Crystal; Space group; System; Method; Remark; Result; experiment
Cd2PS6Sb; Cm; atomically thin sheet, 1L nanosheet; HSEsol; doubtful; electron affinity (EA) 4.39 eV; -
PdZnZr2; P4/mmm; -; DFT (PBEsol); -; softest optical mode frequency at q = 0 (negative if unstable) 88.18 cm^-1; -
IMoP; P63mc; S atom occupying an I lattice site, substitution level 1/8; r2SCAN+rVV10; -; N(E) within ~0.4 eV of EF 0.253 states/eV per atom; -
ordered AlP0.5As0.5; Pm; -; RPBE; -; reciprocal of the direction-averaged inverse hole effective mass 0.296 m_0; -
(11-20) CCaFKO3 surface; P-6m2; 7.7 Å thick; vdW-DF-cx; -; electron affinity (EA) 1.45 eV; -
Ga2Li3; R-3m; -; DFT (r2SCAN); doubtful; "cell parameter a 4.313 Å; lattice parameter c 13.77 Å; mean distance to the closest neighbouring atom 2.641 Å; shortest interatomic distance 2.626 Å"; a = 4.367, c = 13.896 Å (Al2Li3 type)
CSi; R3m; neutral missing Si atom, biaxial ε∥ = -1% on (111), 54 atoms/cell; DFT (PBE); doubtful; "total spin moment ms of the cell 0.222 μ_B; maximum atom-resolved spin moment 0.187 μ_B"; -
monoclinic GaAlO3; C2/m; (001) surface, 22.0 Å film; HSE06@PBE; -; calculated minimum direct band gap 3.592 eV; GaAlO3 (alloy, R-3c): band gap = 6.45 eV (film, XPS energy-loss onset)
MgCu2-type SrAl2; Fd-3m; neutral Sr vacancy, 24-atom cell; DFT (PBEsol); -; N(E) within ~0.4 eV of EF 0.548 states/eV per atom; -
(110) ordered W0.5Mo0.5Si2 surface; C2/m; 5.9 Å thick; AM05; doubtful: it includes the strain energy of another functional's geometry; γ_surf 2.66 J/m²; -
NbWSe4; P-6m2; Bi substituting for W, 1 in 4; DFT (r2SCAN); doubtful: it includes the strain energy of another functional's geometry; ΔE_sub 3.91 eV; -
CHf2N2Ti; I4/mmm; -; r2SCAN+SOC; doubtful: it includes the strain energy of another functional's geometry; enthalpy of formation -1.67 eV/atom; -
(0001) GaInO3 surface; R-3; 4.7 Å thick; PBE+D4; doubtful: it includes the strain energy of another functional's geometry; γ_surf 1.49 J/m²; -
(100) AlGaNi4Re2 surface; C2/m; 10.6 Å thick; DFT (LDA); -; N(E) within ~0.2 eV of EF 1.210 states/eV per atom; -
PdPt3; Pm-3m; (111) surface, 4.6 Å film; LDA (VWN); -; N(E) within ~0.2 eV of EF 2.221 states/eV per atom; -
(110) NTi surface; -; 4.5 Å thick; WC; doubtful: it includes the strain energy of another functional's geometry; γ_surf 3.12 J/m²; -
Ru; -; thin (10-10)-oriented layer, thickness ≈ 7 Å; PW91; -; electron work function 4.87 eV; -
MoCo3; Pm-3m; (111) surface, 6.1 Å film; DFT (PBE); -; magnetization M 0.35 Bohr magnetons per atom; -
2H-S2Sn; -; atomically thin sheet, 1L nanosheet; DFT (LDA); -; reciprocal of the direction-averaged inverse hole effective mass 0.428 m_0; -
(11-20) ordered Sn0.5Si0.5C surface; P63mc; 5.0 Å thick; PBE0@PBE; doubtful: the step to a band edge, which was taken from another method's bands, may not hold here; IP 5.40 eV; -
(11-20) CdMgO4Zn2 surface; P3m1; 8.3 Å thick; PBE+D3; doubtful: it includes the strain energy of another functional's geometry; γ_surf 1.32 J/m²; -
(11-20) ordered Cd0.5Hg0.5Se surface; P3m1; 4.3 Å thick; DFT (LDA); -; IP 5.79 eV; -
(0001) Fe3Re surface; P63/mmc; 8.1 Å thick; DFT (PBEsol); -; magnetization M 0.50 Bohr magnetons per atom; -
(001) AgCu2Sn surface; Cmcm; 4.4 Å thick; DFT (PBEsol); -; electron work function 4.50 eV; -
Al7As4GaP4; Pmm2; neutral missing P atom (next to 3 Al and 1 Ga), 32-atom supercell; rSCAN; doubtful; total spin moment ms of the cell 0.969 μ_B; -
(110) S4SnZr surface; Imma; 7.6 Å thick; DFT (PBE); -; calculated minimum direct band gap 1.008 eV; -
Bi4Sb4Te11Se; Pm; -; hybrid DFT (HSE06); -; calculated E_gap 0.37 eV; -
(10-10) N3V2Zr surface; P-3m1; 5.2 Å thick; DFT (r2SCAN); -; "mean distance to the closest neighbouring atom 1.903 Å; film thickness t from the outermost nuclear positions 4.188 Å; shortest interatomic distance 1.844 Å"; -
Cr2FeS4; I41/amd; Ti atom occupying a Cr lattice site, substitution level 1/8; DFT (r2SCAN); -; "N(E) within ~0.4 eV of EF 0.429 states/eV per atom; spin polarization near the Fermi level 62.30 %; total spin moment ms of the cell 5.559 μ_B; maximum atom-resolved spin moment 2.982 μ_B"; -
(100) CaN2 surface; I4/mmm; 8.9 Å thick; MACE-MPA-0 (machine-learned potential); -; γ_surf 0.45 J/m²; -
TiAl3-type Ga3Nb; -; -; DFT (r2SCAN); -; N(E) within ~0.4 eV of EF 0.158 states/eV per atom; -
GaAlAs2; Cm; (010) surface, 4.0 Å film; HSE06@PBE; -; calculated minimum direct band gap 2.610 eV; -